When SbSc₃Se₃Te₃ in Pm is calculated with PBE+D3(BJ), the frequency of the lowest Γ-point optical mode (negative values denote imaginary frequencies) is 57.25 cm^-1.

We ran PET-OMat-S (machine-learned potential) on ordered SnS₀.₅Se₀.₅ in R3̄m and found that its compression modulus is 51 GPa.

We ran GGA-PBE on Si₁₁Sn in Cm (-2.25% [001] uniaxial strain) and found that its hole effective mass (harmonic mean over directions) is 0.213 m₀, its ΔE vs. the undeformed cell is 5.071 meV/atom and its uniaxial tensile stress (negative in compression) is -3.401 GPa.

When Pb2Hg2S3Se in P3m1 (at 1.5 GPa) is calculated with GGA-PBEsol, the a-axis length is 4.207 angstrom, the unit-cell edge length c is 15.38 angstrom, the density ρ is 6.979 g/cm³, the avg. NN distance r_NN is 2.637 angstrom, the distance from selenium to the closest atom in its first coordination shell is 2.611 angstrom and the d_max from Se to its first coordination shell is 2.611 angstrom.

We ran r²SCAN on ordered Cd₀.₅Zn₀.₅Se in R3m and found that its calculated energy gap is 1.2 eV. When Cd0.5Zn0.5Se (alloy, F-43m) is measured, the band gap is 2.1 eV (experimental value quoted from Adachi's 2009 compilation).

When MoN₂Ti in P3̄m1 (pressurized to 15 GPa) is calculated with GGA-PBE (remark: doubtful), the Fermi-surface average of v_F is 3.533 10⁵ m/s.

We ran GW (G₀W₀@LDA) on GeTe in P6₃mc and found that its calculated energy gap is 0.4 eV. Measurements on GeTe (amorphous) find an optical gap of 0.7 eV (298 K, Tauc extrapolation, optical absorption).

When Cr₃Ga₂Nb₃ in Pmm2 is calculated with GGA-PBE, the density of states within about 0.2 eV of the Fermi energy is 0.893 states/eV per atom and the spin polarization P close to the Fermi level is -8.49 %.

When Al₂P₃Sc in P6̄m2 is calculated with MS2 (remark: doubtful: it includes the strain energy of another functional's geometry), the formation energy per atom is -0.7 eV atom⁻¹.

We ran LDA on LiMnAs in P4/nmm (+1% biaxial strain in the (001) plane) and found that its density of states within about 0.4 eV of the Fermi energy is 0.327 states/eV per atom and its largest on-site spin moment is 3.251 μB. In experiments on LiMnAs (P4/nmm), the ordered moment is 3.72 μB (for Mn, at 1.6 K, by neutron diffraction, on a powder).

When ordered K₀.₅Na₀.₅LiSe in P4mm is calculated with PBE0@PBE, the calculated energy gap is 3.7 eV.

We ran rev-vdW-DF2 on AsBInSb in R3m and found that its density of states within about 0.2 eV of the Fermi energy is 0.383 states/eV per atom and its Fermi-surface average of v_F is 8.139 10⁵ m/s.

We ran LDA on LiSbTe2 in Pnnm and found that its ΔE relative to the P3̄m1 configuration is 39.33 meV/atom.

We ran LDA on a 2D sheet of ReSeTe and found that its density of states within about 0.2 eV of the Fermi energy is 0.872 states/eV per atom.

When NbSe₄V in P6̄m2 is calculated with LDA, the density of states within about 0.2 eV of the Fermi energy is 0.783 states/eV per atom, the spin polarization P close to the Fermi level is -12.44 % and the largest on-site spin moment is 0.621 μB.

We ran GGA-PBE on YLuAl2O6 in P-3m1 (-1.6% biaxial strain in the (0001) plane) and found that its hole effective mass (harmonic mean over directions) is 1.221 m₀, its ΔE vs. the undeformed cell is 4.773 meV/atom and its mean in-plane stress σ_∥ (positive = tensile) is -3.979 GPa.

We ran GGA-PBE on a sheet of PbTiBr6 (+3.2% uniaxial strain along a shortest lattice vector) and found that its IP is 6.6 eV.

We ran revPBE+D3(BJ) on ordered InGa₀.₅Al₀.₅S₃ in P6̄m2 (pressurized to 1 GPa) and found that its calculated smallest direct gap is 0.474 eV.

We ran GGA-PBEsol on KLaO₆Sn₂ in P4/mmm ((001) in-plane biaxial strain of +1.6%) and found that its ΔE vs. the undeformed cell is 6.423 meV/atom and its mean in-plane stress σ_∥ (positive = tensile) is 4.707 GPa.

When monoclinic Ga₂O₃ is calculated with r²SCAN+D4, the formation energy per atom is -2.1 eV atom⁻¹. In experiments on it, the formation enthalpy is -1079 kJ/mol.

When a 2D sheet of GaSbSe₂Te (biaxial strain ε_∥ = +3%) is calculated with HSE06@PBE (remark: doubtful), the EA is 5.2 eV.

When C₄Ta₃Zr₃ in P3m1 is calculated with GGA-PBE (remark: doubtful: it includes the strain energy of another functional's geometry), the formation energy per atom is -0.6 eV atom⁻¹.

When elpasolite AlF₆K₂Na ((110) in-plane biaxial strain of +3%) is calculated with PBE+D3, the ΔE vs. the undeformed cell is 5.610 meV/atom and the mean in-plane stress σ_∥ (positive = tensile) is 2.377 GPa.

When LuO₃Y in R32 is calculated with MACE-MPA-0+D3(BJ) (machine-learned potential), the elastic modulus C44 is 72.89 GPa, the Poisson's ratio ν_H in the Hill approximation is 0.298, the polycrystalline longitudinal sound velocity is 5.716 km s⁻¹, the aggregate shear-wave velocity V_S is 3.065 km s⁻¹ and the Debye temperature from elastic wave velocities is 422.9 K.